Simulation summary

trigonal Mg<sub>2</sub>SiS<sub>4</sub> in P-3m1, trigonal, ε_[11-20] = +1%, uniaxial; r2SCAN meta-GGA; effective mass of electrons: 0.34 mₑ
rhombohedral ordered GeS<sub>0.4</sub>Se<sub>0.4</sub>Te<sub>0.2</sub> in R3m, rhombohedral; DFT (PBEsol) (remark: doubtful: it relaxed to a cell whose proportions differ from the given one's by over 8%); hole effective mass (harmonic mean over directions): 0.204 mₑ
triclinic CaScMg<sub>4</sub>Cu<sub>4</sub> in P-1, triclinic; r2SCAN meta-GGA; electronic DOS in a window of about ±0.2 eV centered on the Fermi energy: 0.531 states/eV per atom
MgZrCoIn in F-43m; r2SCAN meta-GGA; calculated energy gap: 0.5 eV
cubic SiCl<sub>4</sub> in I-43m, cubic; HSE06+D3; volume: 37 Å³/atom
PtF4 in I41md, +1.5% uniaxial strain along [110]; HSE06 hybrid DFT; calculated energy gap: 3.4 eV
hexagonal CoMo<sub>2</sub>Ru<sub>3</sub> in P-6m2, hexagonal; DFT (PBEsol); net magnetization: 0.2 μB per atom
tetragonal Co<sub>2</sub>PtNi in P4/mmm, tetragonal; EAM (force field); elastic stiffness constant C<sub>44</sub>: 91.07 GPa; VRH Poisson's ratio: 0.366; speed of sound (longitudinal, polycrystalline): 4.571 km s⁻¹; S-wave velocity of the polycrystalline material: 2.102 km s⁻¹; θ<sub>D</sub> from the mean sound velocity: 310.4 K
orthorhombic Pb<sub>2</sub>BiTaO<sub>6</sub> in Pmm2, orthorhombic; DFT (PBEsol); formation energy per atom: -1.7 eV atom⁻¹
orthorhombic CaMn<sub>2</sub>O<sub>3</sub> in Cmmm, orthorhombic, lattice fixed to that of CaCu<sub>2</sub>O<sub>3</sub>; DFT (PBEsol); net magnetization: 1.1 μB per atom
tetragonal Cr<sub>2</sub>FeGaN in P4/mmm, tetragonal; PET-OMat-S (machine-learned potential); Voigt–Reuss–Hill shear modulus: 98.96 GPa; Young's modulus (Voigt–Reuss–Hill average): 244.7 GPa; elastic stiffness constant C<sub>11</sub>: 325.1 GPa; elastic stiffness constant C<sub>12</sub>: 28.10 GPa; elastic stiffness constant C<sub>13</sub>: 89.32 GPa; elastic stiffness constant C<sub>33</sub>: 336.2 GPa
tetragonal VO<sub>2</sub> in I4<sub>1</sub>/a, tetragonal, lattice fixed to that of NbO<sub>2</sub>; HLE17; calculated energy gap: 0.7 eV; vs experiment: unstrained VO2 (phase not stated): optical gap 0.6 eV (semiconducting low-temperature phase, approximate, gradual absorption edge, optical absorption)
tetragonal Ti<sub>4</sub>TaC<sub>5</sub> in I4/m, tetragonal; r2SCAN meta-GGA; volume: 10 Å³/atom
trigonal Al<sub>2</sub>BN<sub>2</sub>Sb in P3m1, trigonal; r2SCAN+rVV10; volume: 13 Å³/atom
cubic TlVN<sub>2</sub> in Fd-3m, cubic; r2SCAN meta-GGA; VRH Poisson's ratio: 0.389; speed of sound (longitudinal, polycrystalline): 4.836 km s⁻¹; S-wave velocity of the polycrystalline material: 2.064 km s⁻¹; θ<sub>D</sub> from the mean sound velocity: 268.2 K
trigonal Rb<sub>3</sub>Cl<sub>2</sub>Br in P-3m1, trigonal; PET-OMAD-S+D3(BJ) (machine-learned potential); formation energy per atom: -2.1 eV atom⁻¹
Cs2MgGe in Cmcm; r2SCAN meta-GGA; formation energy per atom: -0.2 eV atom⁻¹
orthorhombic ordered In<sub>0.25</sub>Al<sub>0.75</sub>P in Amm2, orthorhombic, (100) biaxial strain, ε = -1%; DFT (PBEsol) (remark: without LO-TO splitting); highest phonon wavenumber at q = 0 (without LO–TO splitting): 441 cm⁻¹
inverse perovskite Ti<sub>3</sub>AlN, (111) biaxial strain, ε = +3%; SCAN+rVV10 (remark: doubtful); strain energy: 19.46 meV per atom
RuCu2Al3 in P-3m1; HISS; electronic DOS in a window of about ±0.2 eV centered on the Fermi energy: 0.238 states/eV per atom
tetragonal RuPtNi<sub>2</sub>Ge<sub>2</sub> in P4mm, tetragonal; SevenNet-0 (machine-learned potential); elastic stiffness constant C<sub>11</sub>: 177.5 GPa; elastic stiffness constant C<sub>12</sub>: 202.7 GPa; elastic stiffness constant C<sub>13</sub>: 152.8 GPa; elastic stiffness constant C<sub>33</sub>: 210.3 GPa; elastic stiffness constant C<sub>44</sub>: 19.94 GPa
rhombohedral CaZnAsI in R-3m, rhombohedral; rev-vdW-DF2; formation energy per atom: -1.1 eV atom⁻¹
tetragonal Co<sub>4</sub>CuIn<sub>5</sub> in P4/mmm, tetragonal; DFT (PBEsol); ρ: 9.739 g/cm3; mean nearest-neighbour distance: 2.676 Å; unit cell dimension a: 3.086 Å; c-axis lattice parameter: 15.64 Å; average first-shell bond length around the In site: 2.765 Å
tetragonal BaAgPO<sub>4</sub> in P-42c, tetragonal; TASK; median of the energy distribution of optical transitions: 13.23 eV
trigonal SnZrVS<sub>6</sub> in P3m1, trigonal; PET-OMat-S+D3(BJ) (machine-learned potential); formation energy per atom: -1.0 eV atom⁻¹
Ni2ZrTi in C2/m, at 2.5 GPa; EAM (force field) (remark: doubtful: it relaxed to a cell whose proportions differ from the given one's by over 8%); volume: 15 Å³/atom
hexagonal W<sub>3</sub>VS<sub>8</sub> in P-6m2, hexagonal; rev-vdW-DF2; formation energy per atom: -1.0 eV atom⁻¹
B1 CeN, (111) biaxial strain, ε = +1%; DFT (PBEsol); volume: 16 Å³/atom; vs experiment: unstrained CeN (Fm-3m): volume 15.73 Å³/atom (diffraction)
rhombohedral Ti<sub>3</sub>Nb<sub>4</sub>N<sub>7</sub> in R-3m, rhombohedral; PET-OMat-S (machine-learned potential) (remark: without LO-TO splitting); highest phonon wavenumber at q = 0 (without LO–TO splitting): 563 cm⁻¹
orthorhombic WTa in Cmme, orthorhombic, lattice fixed to that of WMo; SCAN; electronic DOS in a window of about ±0.2 eV centered on the Fermi energy: 0.596 states/eV per atom
trigonal ordered Hf<sub>0.8</sub>Ti<sub>0.2</sub>SeTe in P3m1, trigonal, ε_[1-100] = -1.5%, uniaxial; r2SCAN+rVV10; electronic DOS in a window of about ±0.4 eV centered on the Fermi energy: 0.262 states/eV per atom; strain energy: 1.601 meV per atom; σ (uniaxial, tension positive): -1.292 GPa
rock-salt NaF, (001) biaxial strain, ε = -0.8%; DFT (PBEsol); total (electronic + ionic) dielectric constant: 5; vs experiment: unstrained NaF (Fm-3m): static permittivity 5 (298 K)